In the lab, Bi2Se3 (R-3m) shows a volume of 28.38 Å³/atom (diffraction). Bi2Se3 in Pccn was studied in DFT-PBEsol, where its cell volume per atom equals 31 Å³/atom.
C5H8Te3 in C2/c (at 6 GPa) was studied in PBEsol+D3(BJ), where its theoretical VBM–CBM gap equals 0.3 eV.
Sc3CoPt2 in P4/mmm, No. 123 was studied in PBEsol+DMFT, where its maximum PM-phase persistent d-shell moment equals 0.482 μB, its largest instantaneous d-shell magnetic moment equals 1.506 μB and its quasi-particle mass in units of the bare band mass equals 1.474.
ScNiCr2O6 in R3, No. 146 was studied in DFT-PBEsol, where its density of states N(E) averaged over approximately EF ± 0.2 eV equals 0.505 states/eV per atom, its near-EF spin polarization equals 99.96 % and its max. atomic spin moment ms equals 2.429 μB.
Zr2TaS5Te in Cm, No. 8 (biaxially strained by -1% in the (001) plane) was studied in r2SCAN+D3(BJ), where its maximum distance from Te to its first-shell neighbors equals 2.892 Å and its εzz (z normal to the (001) plane) equals 0.595 %.
Within LDA (VWN), PbCd2SnS4 in Pmmm is found to have a density of states N(E) averaged over approximately EF ± 0.2 eV of 0.168 states/eV per atom.
FePd3Ni2 in Cmmm was studied in SevenNet-0 (machine-learned potential), where its cell volume per atom equals 13 Å³/atom.
Within r2SCAN+rVV10, Ga7PAs6 in R3m, No. 160 is found to have a me* of 0.07 m_e.
AsTe in Fm-3m, No. 225 (shear strain of +3.6% between the [001] and [110] directions) was studied in DFT-HSE06, where its theoretical VBM–CBM gap equals 0.0 eV.
Within DFT (LDA), K4ZnAsP in R3m, No. 160 is found to have a me* of 0.26 m_e.
AgBC4P4 in P-43m, No. 215 was studied in GW (G0W0@HSE06), where its theoretical VBM–CBM gap equals 5.6 eV.
Within DFT-PBEsol, Hf3Mo2C2N3 in R3m, No. 160 (at 5 GPa) is found to have a cell volume per atom of 11 Å³/atom.
Cd8Al in I4/mmm, No. 139 was studied in DFT-HSE06, where its cell volume per atom equals 22 Å³/atom.
A15 V3Au was studied in OFR2, where its density of states N(E) averaged over approximately EF ± 0.2 eV equals 1.701 states/eV per atom.
Ti2ZrRuN4 in P-6m2, No. 187 (at 6 GPa) was studied in HSE12, where its cell volume per atom equals 10 Å³/atom.
VSn4 in I-42m, No. 121 (uniaxial strain ∥ [100]: +2%, transverse dimensions constant) was studied in DFT-PBEsol, where its mean nearest-neighbor separation equals 2.737 Å, its minimum first-shell distance around V equals 2.737 Å and its maximum distance from V to its first-shell neighbors equals 2.754 Å.